Simulation summary

sodium holmium iodide Na3HoI6 in C2 by r2SCAN+rVV10 -> largest {hkl} Wulff area fraction 30 %
Y3AlO6 in Cmc21 by HSE06 hybrid DFT -> calculated minimum direct energy gap 6.24 eV, calculated band gap with SOC 6.10 eV
NaCuHf2Se5 in Cmcm by r2SCAN meta-GGA -> density 6.53 g cm⁻³, signed distance to the hull of all other phases (positive above) -4 meV/atom, cohesive energy per atom 4.71 eV atom⁻¹
XeNO3F in P21/c by HSE06 hybrid DFT -> calculated VBM–CBM gap 4.41 eV
Ta5W4 in I4/mmm by r2SCAN meta-GGA -> average volume per atom 17.0 Å3/atom
L10 MnGa, (101) face by r2SCAN meta-GGA -> r2SCAN-calculated hydrogen adsorption energy ΔE_H -0.19 eV, r2SCAN-calculated nitrogen adsorption energy ΔE_N 0.21 eV, E_ads(H) − E_ads(N) (r2SCAN) -0.40 eV
intermetallic RePt8 in I4/mmm, (110) face by r2SCAN meta-GGA -> surface energy per unit area 1.79 J/m^2
silver mercury gallium telluride AgHg2GaTe4 in I-42m by r2SCAN with spin-orbit coupling -> signed inversion gap at the r2SCAN level (positive if normal, negative if inverted) 0.08 eV
intermetallic UFe2Al10 in Cmcm, (010) face by r2SCAN meta-GGA -> WF 4.46 eV
SrGa2Te4 in Cccm, start: r²SCAN by G₀W₀@r2SCAN -> lowest direct Eg^QP (G0W0 from r2SCAN) 1.67 eV, energy difference between the lowest direct and fundamental quasiparticle gaps (G₀W₀, r²SCAN starting point) 0.14 eV [lab value: SrGa2Te4 (I4/mcm): band gap 0.93 eV (powder, 295 K, diffuse reflectance)]
gadolinium bismuth telluride GdBiTe3 in R3m by r2SCAN meta-GGA -> sliding energy barrier 1.65 meV Å⁻², sliding barrier ΔE_slide (larger value if there are two inequivalent gaps) 1.65 meV Å⁻²
lanthanum thorium titanium oxide La24ThTi11O60 in Pm by HSE06 hybrid DFT -> calculated VBM–CBM gap 5.06 eV
CuV5O12 in C2/m by r2SCAN+U -> formation energy from the elements -2.19 eV atom⁻¹
TaFe2B2 in I4/mmm, (103) surface by r2SCAN meta-GGA -> WF 4.03 eV
strontium rhodium germanide SrRh3Ge2 in P6/mmm by r2SCAN+rVV10 -> formation energy from the elements -0.76 eV atom⁻¹
Si-III by r2SCAN meta-GGA -> calculated VBM–CBM gap 0.00 eV [lab value: band gap 0.03 eV (far-infrared transmission)]